With GGA-PBEsol, we obtain for monoclinic Cd2Zr3O8 (C2/m) (+1.5% biaxial strain in the (010) plane, other dimensions held) (remark: doubtful) a hole effective mass (harmonic mean over directions) of 1.823 m_0. Calculations on N (P-1) with GAM (remark: doubtful) yield a hole effective mass (harmonic mean over directions) of 5.148 m_0. Calculations on monoclinic Sr2Bi2O2Se3 (C2/m) with r²SCAN yield a hole effective mass (harmonic mean over directions) of 0.445 m_0. With HSE, we obtain for trigonal strontium metaniobate (SrNb2O6) (P-31m) (-1.6% biaxial strain in the (0001) plane) (remark: doubtful: two programs disagree under PBEsol) a hole effective mass (harmonic mean over directions) of 1.328 m_0. Calculations on BaNa2GeSSe3 (P1) with r²SCAN yield a hole effective mass (harmonic mean over directions) of 1.139 m_0 and an energy difference ΔE with respect to the Cm ordered configuration of -3.421 meV/atom. Calculations on monoclinic AlBiO3 (C2/m) (-1% biaxial strain in the (001) plane) with GGA-PBEsol yield a hole effective mass (harmonic mean over directions) of 1.511 m_0, a median energy of optical transitions of 6.103 eV, an energy difference ΔE with respect to the unstrained lattice of 1.433 meV/atom and a half-trace of the in-plane stress tensor (compression negative) of -1.609 GPa. With rev-vdW-DF2, we obtain for SnS (P21/m) a hole effective mass (harmonic mean over directions) of 0.134 m_0. In the lab, SnS (orthorhombic, Pnma) shows a hole mass of 0.95 m_e (density-of-states). With MS0, we obtain for trigonal SrCu2GeO4 (P3221) a hole effective mass (harmonic mean over directions) of 1.097 m_0. Calculations on C13H6F3I2N (P212121) (at 2 GPa) with rVV10 yield a hole effective mass (harmonic mean over directions) of 1.390 m_0. Calculations on rhombohedral COSe (R3m) with rVV10 yield a hole effective mass (harmonic mean over directions) of 2.158 m_0, an isotropic shear modulus μ (Hill approximation) of 4.89 GPa, a Hill Young's modulus E_H of 12.46 GPa, a second-order elastic constant C11 of 13.07 GPa and a second-order elastic constant C12 of 5.71 GPa. With BLYP, we obtain for AgCuCdSiS4 (I-4) (remark: doubtful) a hole effective mass (harmonic mean over directions) of 0.488 m_0. Calculations on tetragonal Ba2AgCuTe2F2 (P-4m2) with rSCAN yield a hole effective mass (harmonic mean over directions) of 0.584 m_0. With HSE06+D3, we obtain for orthorhombic thiocarbamide (CH4N2S) (P21212) (at 0.5 GPa) (remark: doubtful) a hole effective mass (harmonic mean over directions) of 1.695 m_0. With LDA (VWN), we obtain for rhombohedral KIrSe2 (R-3m) a hole effective mass (harmonic mean over directions) of 0.828 m_0. Calculations on Pb2CdSnS4 (R-3m) with r²SCAN+SOC yield a hole effective mass (harmonic mean over directions) of 0.268 m_0. Calculations on In2AlN3 (Cm) with r²SCAN yield a hole effective mass (harmonic mean over directions) of 0.370 m_0. Calculations on Cd3S2Te (Cm) (+4.5% biaxial strain in the (001) plane, other dimensions held) with GGA-PBEsol yield a hole effective mass (harmonic mean over directions) of 0.214 m_0, an energy difference ΔE with respect to the unstrained lattice of 35.95 meV/atom and a half-trace of the in-plane stress tensor (compression negative) of 4.418 GPa. With r²SCAN, we obtain for cubic rubidium calcium hydride (RbCaH3) (Pm-3m) (+2.4% biaxial strain in the (001) plane) (remark: doubtful) a hole effective mass (harmonic mean over directions) of 1.841 m_0. Calculations on orthorhombic zinc diphosphide (ZnP2) (Pna21) (at 20 GPa) with r²SCAN yield a hole effective mass (harmonic mean over directions) of 0.356 m_0. Measurements on ZnP2 (P21/c) at ambient pressure find a hole mass of 4.27 m_e (along a, exciton reflectivity and transmission spectra). Calculations on monoclinic Pb3MoO6 (C2/m) (-3% biaxial strain in the (001) plane) with GGA-PBEsol yield a hole effective mass (harmonic mean over directions) of 0.557 m_0, a median energy of optical transitions of 3.977 eV, an energy difference ΔE with respect to the unstrained lattice of 10.85 meV/atom and a half-trace of the in-plane stress tensor (compression negative) of -3.852 GPa. With LDA, we obtain for tetragonal Sr2TeSe2 (I4/mmm) a hole effective mass (harmonic mean over directions) of 0.554 m_0 and a median energy of optical transitions of 3.716 eV. With r²SCAN, we obtain for palmierite-type strontium orthovanadate (+3% biaxial strain in the (0001) plane, other dimensions held) (remark: doubtful) a hole effective mass (harmonic mean over directions) of 2.303 m_0. Calculations on tetragonal SnCl2F (I4/mmm) (at 2 GPa) with MVS (remark: doubtful) yield a hole effective mass (harmonic mean over directions) of 0.522 m_0. With GGA-PBEsol, we obtain for monoclinic Sr2BiSbO4BrCl (Pm) a hole effective mass (harmonic mean over directions) of 1.423 m_0.